Computed values

r2SCAN gives tetragonal AuAg3 (space group I4/mmm) ((001) biaxial strain, ε = -1%) (remark: without LO-TO splitting) a highest zone-center phonon of 159 cm-1.
MACE-MPA-0 (machine-learned potential) predicts that rhombohedral Ta4Mo (space group R-3m) has a formation energy of -0.07 eV/atom.
r²SCAN+D3(BJ) gives α-V2O5 (space group Pmmn) a lowest optical phonon at the zone centre (negative if imaginary) of 64.74 cm⁻¹.
mBJ gives Al3Ga2As5 (space group Imm2) a computed band gap of 2.13 eV.
PBEsol gives L21 NbRu2Al (-0.8% axial strain in the [001] direction) a density of states within about 0.2 eV of the Fermi level of 0.083 states/eV per atom, an energy relative to the unstrained cell of 0.992 meV/atom and a uniaxial stress, positive in tension of -2.779 GPa.
r2SCAN predicts that MgCaScIn (space group F-43m) has a formation energy of -0.32 eV/atom.
LDA gives tetragonal CaLaRu2Sn2 (space group P4mm) (remark: without LO-TO splitting) a highest zone-center phonon of 225 cm-1.
LDA predicts that monoclinic CaInAlCl2F4 (space group C2) has a formation energy of -2.91 eV/atom.
HISS predicts that kesterite Cu2ZnGeTe4 ((110) biaxial strain, ε = +1%) has a computed smallest direct gap of 1.207 eV, an energy relative to the unstrained cell of 1.824 meV/atom and a mean in-plane stress, positive in tension of 1.067 GPa.
PBEsol gives tetragonal ScPdCuGe2 (space group I-4m2) ((001) in-plane biaxial strain of -3.6%, no out-of-plane cell relaxation) a density of states within about 0.2 eV of the Fermi level of 0.358 states/eV per atom, an energy relative to the unstrained cell of 36.54 meV/atom and a mean in-plane stress, positive in tension of -11.01 GPa.
PBEsol+DMFT predicts that orthorhombic Ca2CuO3 (space group Immm) (under uniaxial strain of -3% in the [100] direction, other dimensions fixed) has a largest lasting moment of a d shell in the paramagnet of 0.750 μB and a largest instantaneous moment of a d shell of 0.905 μB.
LC-ωPBE predicts that cubic Hf3N4 (space group I-43d) (-1.5% uniaxial strain along [110]) has a computed smallest direct gap of 6.730 eV. As measured, unstrained Hf3N4 (I-43d) has a band gap of 2.05 eV (soft X-ray absorption and emission spectroscopy).